First-principles data

Calculations on potassium tantalum oxide (KTaO3) (space group Pm-3m) with DFT (PBEsol) (remark: without LO-TO splitting) yield a maximum zone-center phonon frequency (no LO-TO splitting) of 528 1/cm. Experimentally, KTaO3 (Pm-3m) has a highest zone-centre phonon of 543 cm⁻¹ (powder, 300 K, infrared reflectivity). With r2SCAN meta-GGA, we obtain for ordered Cd0.25Zn0.75S0.25Se0.75 (space group R3m) (uniaxial strain ∥ [1-100]: +2%, transverse dimensions constant) a hole effective mass mh* harmonically averaged over directions of 0.327 m_e, a strain-induced change in total energy of 2.713 meV atom⁻¹ and an axial stress under uniaxial loading (tensile positive) of 2.011 GPa. With DFT (PBEsol), we obtain for ordered Sn0.25Si0.75O2 (space group C2/m) (uniaxial strain ∥ [010]: -3%, transverse dimensions constant) (remark: doubtful) a strain-induced change in total energy of 16.82 meV atom⁻¹. With DFT (PBEsol), we obtain for Na2PdC2 (space group P-3m1) ((0001) biaxial strain, ε∥ = +2.4%, ε⊥ = 0) a ⟨dNN⟩ of 1.978 angstrom, a shortest center-to-vertex distance in the C coordination polyhedron of 1.271 angstrom and a distance from carbon to the furthest atom in its first coordination sphere of 1.271 angstrom. With GW (G0W0 from PBE), we obtain for zinc-blende GaAs (space group F-43m) a calculated band-gap energy of 0.99 eV. Experimentally, it has a band gap of 1.4 eV (zincblende). With DFT (PBEsol), we obtain for CoCuAl (space group F-43m) a wavenumber of the lowest-lying optical phonon at the Brillouin zone centre (negative if imaginary) of 216.4 1/cm. With optB86b-vdW, we obtain for WTaSe3Te (space group P3m1) (uniaxial [11-20] strain of -0.8%) a calculated band-gap energy of 0.00 eV. Calculations on CsLaTi2S6 (space group P-6m2) (P = 4.5 GPa) with DFT (PBEsol) yield an a of 6.413 angstrom, a lattice parameter c of 5.550 angstrom, a density of 4.704 g/cm3, a ⟨dNN⟩ of 2.545 angstrom, a shortest center-to-vertex distance in the S coordination polyhedron of 2.371 angstrom and a distance from sulfur to the furthest atom in its first coordination sphere of 2.393 angstrom. With DFT (PBE), we obtain for Hf3TiC4 (space group Cmmm) a volume of 12.0 A^3/atom. Calculations on wurtzite GeC (space group P63mc) with DFT (PBE) yield a ΔEf of 0.38 eV atom⁻¹. Calculations on Zr2Ta5C7 (space group C2/m) with r2SCAN meta-GGA (remark: doubtful: it includes the strain energy of another functional's geometry) yield a ΔEf of -0.85 eV atom⁻¹. With MACE-MPA-0 (machine-learned potential), we obtain for Zr2NbN3 (space group Immm) a volume of 11.8 A^3/atom. Calculations on HfZrTiO6 (space group P3m1) with DFT (PBEsol) yield a calculated smallest valence-to-conduction band gap at the same k-point of 2.023 eV. With DFT (PBE), we obtain for Dy2V5Rh3 (space group Ibam) an a of 10.03 angstrom, a unit-cell parameter b of 11.99 angstrom and a lattice parameter c of 5.906 angstrom. Calculations on Pb3Sn2ZnS6 (space group P4mm) (P = 1 GPa) with DFT (PBEsol) yield a volume of 23.4 A^3/atom. Calculations on BaSrHfRuO6 (space group F-43m) with DFT (PBEsol) yield a density of electronic states g(E) within roughly 0.2 eV on either side of the Fermi level of 0.265 states/eV per atom, a spin polarization near EF of -94.14 % and a maximum atom-resolved spin moment of 1.511 μ_B.